Simulation summary

We ran r2SCAN meta-GGA on the (20-21) surface of BaNi2Al3 (P6/mmm) (no spin) (remark: perhaps lowered by a distortion) and found that its E_surf is 0.62 J/m².
When Lu2Mn3Si5 (P4/mnc) is calculated with r2SCAN meta-GGA, the bulk modulus B0 is 109 GPa.
When the (121) surface of FePt4 (I4/m) is calculated with RPBE, the DFT (RPBE) adsorption energy for H* is -0.40 eV.
When the (100) surface of spinel magnesium orthogermanate is calculated with G0W0 from r2SCAN, with the vacuum from r2SCAN, the G0W0 electron affinity of the most stable surface is 4.37 eV and the G₀W₀ ionization energy (IE) of the lowest-energy facet is 10.93 eV.
When tetragonal hafnium oxide is calculated with r2SCAN+rVV10, the bulk modulus B0 is 210 GPa. As measured, HfO2 (PbCl2 type, Pnma) has a bulk modulus of 340 GPa.
We ran r2SCAN meta-GGA on the (40-1) surface of AlTaO4 (C2/m) and found that its E_surf is 0.97 J/m².
When BaMg2P2 (P-3m1) is calculated with r2SCAN meta-GGA, the density ρ is 3.28 g/cc, the E_hull (compound itself excluded from the hull) is -116 meV atom⁻¹ and the cohesive energy per atom is 3.58 eV/atom.
We ran r2SCAN meta-GGA on iridium monoboride (IrB) (P-6m2) and found that its enthalpy of formation is -0.21 eV/atom.
When the Ni interstitial (Ni_i) in Mg2Ti3O8 (P63mc) is calculated with the study of a defect (r2SCAN, against HSE06's band edges), the E_form (mid-gap Fermi level, growth conditions favoring the defect) is -1.20 eV and the ΔEf of the interstitial (EF at mid-gap, μ of the pure element) is -1.20 eV.
When LiGaSe2 (Pna21) is calculated with G0W0 from r2SCAN, the theoretical Eg (G0W0) is 3.83 eV. When it is measured, the band gap is 3.57 eV.
When Sr3WO6 (P21/c) is calculated with DD-RSH-CAM with spin-orbit coupling, the theoretical DD-RSH-CAM direct–fundamental gap difference Eg,dir − Eg is 0.21 eV.
When melilite-type Eu2MnSi2O7 is calculated with r2SCAN meta-GGA, the site magnetic moment (max.) is 6.77 μB, the saturation magnetization is 0.62 T and the min(E_non-FM) − EFM is -14 meV per magnetic atom. In experiments on it, the ordered moment is 7.3 μB (for Eu, 3 K, neutron powder diffraction) and the saturation moment per atom is 0.75 μB (powder, M(H) up to 9 T at 1.8 K).